DFT results

Sn5ZnS3Se3 (R3), on the lattice of Cd5ZnS3Se3 by DFT-PBEsol -> density of states within about 0.4 eV of the Fermi level 0.341 states/eV per atom
CrB (Cmcm) by DFT (LDA) -> volume 7.9 Å³ per atom [experiment: volume = 8.55 Å³/atom (diffraction)]
WAlS4 (C2/m) by rev-vdW-DF2 -> formation energy -0.86 eV per atom
CuAg3 (Pm-3m) by PBEsol+SOC -> formation energy 0.07 eV per atom